How well do first-principles methods describe NbOBr3 (P-421m)?

Lattice constant a. Calculations give 11.87 Å with HSE06+D3 and 11.64 Å with r2SCAN+D3(BJ). Measurements give 11.636 Å (X-ray diffraction).

Lattice constant c. Calculations give 3.909 Å with HSE06+D3 and 3.893 Å with r2SCAN+D3(BJ). Measurements give 3.953 Å (X-ray diffraction).